CuMoO4-III (P-1) by DFT-r2SCAN → net magnetic moment 0.00 μB/atom
HgCd3O2F4 (Ibca) by r2SCAN+rVV10 → net magnetic moment 0.00 μB/atom
rhombohedral N$_2$Pb$_2$Sc$_3$ (R$\bar{3}$m) by r2SCAN+rVV10 → net magnetic moment 0.09 μB/atom
tetragonal Lu$_2$O$_8$UZr (I$\bar{4}$) by DFT-HSE06 → net magnetic moment 0.00 μB/atom
hexagonal B$_{16}$Mg$_7$Pu (P6/mmm) by DFT-r2SCAN → net magnetic moment 0.00 μB/atom
Ba2CoWO6 (Fm-3m) by r2SCAN+U → net magnetic moment 0.00 μB/atom; vs observed: saturation moment per atom 0.21 μB (in a saturating field, 1.6 K, pulsed-field magnetization)
triclinic Ag$_2$Nb$_3$O$_9$ (P1) by DFT-r2SCAN → net magnetic moment 0.07 μB/atom
hexagonal NiPd$_2$Ti (P6$_3$/mmc) by DFT-r2SCAN → net magnetic moment 0.00 μB/atom
orthorhombic FeMo$_{20}$Si$_{42}$ (Immm) by DFT-r2SCAN (remark: the magnetic order is undecided) → net magnetic moment 0.03 μB/atom
NaCr₄Rh(CO)₂₀(C₂HNF₂)₃(CN)F₂ (#1) by r2SCAN+rVV10 → net magnetic moment 0.04 μB/atom
Sn2(AsO4)(PO4)(OH)2·2H2O (P1) by DFT-r2SCAN → net magnetic moment 0.00 μB/atom
Mg3GeTa6O20 (Cmm2) by DFT-HSE06 → net magnetic moment 0.00 μB/atom
Ba2Sr4Y3W6N18 (C2/m) by DFT-r2SCAN → net magnetic moment 0.00 μB/atom
orthorhombic BCuIr$_2$ (Cmcm) by DFT-r2SCAN → net magnetic moment 0.00 μB/atom
orthorhombic F$_{12}$InK$_2$NaZn$_4$ (Imm2) by r2SCAN+rVV10 → net magnetic moment 0.00 μB/atom
orthorhombic AsCuRh (Pnma) by DFT-HSE06 → net magnetic moment 0.00 μB/atom